Within DFT-r2SCAN, hexagonal Li3Sn4Zn2 (P63/mmc, No. 194) is found to have a G of 30 GPa and a Young's modulus of 73 GPa.

Within DFT-r2SCAN, tetragonal B2Ir5Sc2Ti (P4/mbm, No. 127) is found to have a V/N of 13.6 Å3/atom.

The (111) surface of La3ScO6 (Ia-3) was studied in DFT-r2SCAN, where its E_surf equals 0.69 J m-2.

monoclinic Ba2In3Pt (Cm, No. 8) was studied in DFT-PBEsol, where its net magnetic moment μ equals 0.00 Bohr magnetons per atom.

hexagonal Au2Ga2In (P63/mmc, No. 194) was studied in r2SCAN+rVV10, where its net magnetic moment μ equals 0.00 Bohr magnetons per atom.

Within r2SCAN+rVV10, harmonic, CuAu-ordered GaSb0.5As0.5 is found to have a single-axis r.m.s. atomic displacement √⟨u²⟩ of Sb at T = 298 K (r2SCAN with van der Waals correction) of 0.0924 angstrom.

Within DFT-r2SCAN, trigonal Cl2GeLa2 (P-3m1, No. 164) is found to have a K_0 of 24 GPa.

tetragonal Cu2PtSc (I4/mmm, No. 139) was studied in DFT-r2SCAN, where its plasma energy ħω_p (r2SCAN) equals 5.26 eV, its 300 K resistivity of 8-nm-wide square nanowires calculated with the r²SCAN functional equals 17.6 micro-ohm cm, its r2SCAN electron-phonon resistivity at 77 K in the Ziman approximation equals 1.67 micro-ohm cm, its Drude momentum relaxation time at T = 300 K calculated with r²SCAN equals 17.6 fs, its r2SCAN phonon-limited TCR at 300 K equals 0.361 % per K and its ratio of the largest to the smallest principal resistivity calculated with r2SCAN equals 1.35.

Within r2SCAN+rVV10, rhombohedral PbSe2 (R-3m, No. 166) is found to have a mass density of 7.67 g/cc, a decomposition energy ΔE_d (compound minus competing phases) of 299 meV per atom, a cohesive energy per atom of 2.98 eV per atom and a DOS at the Fermi level of 0.52 per eV per atom.

monoclinic AsSe5Tb5 (C2/m, No. 12) was studied in anisotropic Eliashberg theory in r2SCAN, where its anisotropic Migdal–Eliashberg critical temperature T_c (r²SCAN, SOC-corrected where applicable) equals 0.0 K.

cubic NaO6SbSrZr (F-43m, No. 216) (gap: G0W0, wavelength: 193, period: 100, width: 30, height: 150) was studied in r2SCAN with the gap of G₀W₀@r2SCAN, with independent particles, where its 193 nm refractive index (RI) of the film equals 2.22 and its thin-film extinction coefficient (k) at λ = 193 nm equals 0.00.

orthorhombic Ag2Rb2SnTe4 (Fmm2, No. 42) was studied in TASK, where its computed offset of the lowest direct gap above the band gap from the TASK meta-GGA equals 0.00 eV.

Within DFT-r2SCAN, Na3CoO3 (P-1) is found to have a mass density of 3.08 g/cc, a decomposition energy ΔE_d (compound minus competing phases) of -9 meV per atom and a cohesive energy per atom of 3.85 eV per atom.

Within DFT-PBEsol, enargite-type Cu3PS4 is found to have a V/N of 16.7 Å3/atom. When it is measured, the volume is 17.52 Å³/atom (diffraction).

Within Boltzmann equation in r2SCAN, with Se's mass set to 32.1, orthorhombic La4O4S2Se (Amm2, No. 38) (temperature: 300, mass of: Se, mass: 32.1) is found to have a share of κ_lat due to interband phonon tunnelling at 300 K (r2SCAN, Boltzmann equation, mass substitution on one element) of 3.02 %, a four-phonon contribution to the total scattering rate of heat-carrying phonons at 300 K with one element's mass modified (BTE, r2SCAN) of 4.3 %, a phonon mean free path at 50% cumulative lattice thermal conductivity at 300 K (BTE, r2SCAN, one element's mass changed) of 51.0 nm, an a-axis lattice thermal conductivity κ_lat at 300 K with mass substitution on one element (r2SCAN, phonon BTE) of 6.92 W/m·K, a b-axis lattice thermal conductivity at 300 K (BTE, r2SCAN) with the atomic mass of one element changed of 8.57 W/m·K and a κ_ph ∥ c (300 K, phonon BTE, DFT-r2SCAN, modified mass for one element) of 4.21 W/m·K.

Within DFT-r2SCAN, the (011) surface of KHo2CuSe4 (Cmcm) is found to have an E_surf of 0.55 J m-2.

rhombohedral C5In4Nb2 (R-3m, No. 166) was studied in DFT-r2SCAN, where its net magnetic moment μ equals 0.00 Bohr magnetons per atom.

Within DFT-HSE06, orthorhombic S3SnTl2 (Cmcm, No. 63) is found to have a computed direct band gap of 1.70 eV, a computed E_g^SOC of 1.54 eV, a mass density of 5.91 g/cc and a decomposition energy ΔE_d (compound minus competing phases) of 9 meV per atom. Measurements on S3SnTl2 (monoclinic, C2/m) find a band gap of 1.44 eV and a density of 6.34 g/cm³.

tetragonal Ca4MgSn3 (I4/mcm, No. 140) was studied in r2SCAN+rVV10, for the best-conducting or the mean polarisation (remark: above a zero of ε1 at 0.54 eV that is too damped to count), where its ħω_p of the lowest plasmon (most conductive polarisation or polarisation average) equals 11.88 eV.

orthorhombic Ni2PdZr2 (Immm, No. 71) was studied in DFT-r2SCAN, where its mass density equals 8.39 g/cc, its decomposition energy ΔE_d (compound minus competing phases) equals 73 meV per atom, its cohesive energy per atom equals 5.45 eV per atom and its DOS at the Fermi level equals 0.84 per eV per atom.

Ag2BeSiS4 (I-4) was studied in r2SCANh, where its ε_∞ equals 5.54, its minimum optical phonon frequency at q = 0 equals 41 1/cm and its highest optical phonon frequency for q → 0 including the nonanalytic term equals 578 1/cm.

trigonal O6SbTiY (P312, No. 149) was studied in DFT-r2SCAN, where its r2SCAN-BTE κ_l ∥ a at 300 K equals 9.42 W/m·K, its lattice contribution to the thermal conductivity along b at 300 K (Boltzmann transport, r2SCAN meta-GGA) equals 9.42 W/m·K, its c-axis lattice thermal conductivity at 300 K from the Boltzmann transport equation with r2SCAN equals 7.43 W/m·K, its phonon mean free path at 50% cumulative lattice thermal conductivity at 300 K (BTE, r2SCAN) equals 41.3 nm, its isotope-pure κ_ph at T = 300 K, averaged over directions (BTE, r2SCAN) equals 8.78 W/m·K and its τ_4ph⁻¹/τ_tot⁻¹ for heat-carrying modes (r2SCAN-BTE, T = 300 K) equals 3.4 %.

trigonal MgSSeZn (P3m1, No. 156) was studied in AMSET without the carriers' screening of phonons (r2SCAN's bands fitted to HSE06's, with spin-orbit coupling), where its relative contribution of polar optical phonons to hole scattering in the pure crystal at 900 K equals 93 %, its best-to-worst-axis S²σ ratio at 900 K from AMSET, at the hole concentration that maximises the best-axis S²σ equals 5.8, its p-type PF_max (AMSET, best axis, 900 K) equals 10.5 μW/(cm K²), its AMSET electrical conductivity at 900 K for a hole concentration of 10¹⁹ cm⁻³ equals 7 S/cm and its AMSET carrier mobility at a p-type doping level of 10¹⁹ cm⁻³ and T = 900 K equals 4 cm2/V·s.

Within Boltzmann equation in the hybrid HSE06, with Sb's mass set to 74.9, BeZnGe2Sb4 (I-42m) (temperature: 300, mass of: Sb, mass: 74.9) is found to have a HSE06-BTE average phonon linewidth normalized by frequency at 300 K with mass substitution on one element of 0.50 %, a wave-like tunneling fraction of κ_L at 300 K from the HSE06 Boltzmann transport equation with one element's atomic mass altered of 0.00 %, a HSE06-BTE ratio of four-phonon to total scattering for heat-conducting modes at T = 300 K, with the mass of one atomic species altered of 10.0 % and a phonon mean free path at 50% cumulative lattice thermal conductivity at 300 K (BTE, HSE06, one element's mass changed) of 343.1 nm.